According to PET-OMat-S (machine-learned potential), BaCu$_{2}$O$_{2}$ (I4$_{1}$/amd) has an atomic volume of 17.0 Å3/atom. Experimentally, it has a volume of 16.48 Å³/atom (diffraction). According to PET-MAD-S 1.6 (machine-learned potential), BeCd$_{4}$MgSe$_{2}$Te$_{4}$ (C2) (-1% uniaxial strain along [010]) has an atomic volume of 30.2 Å3/atom.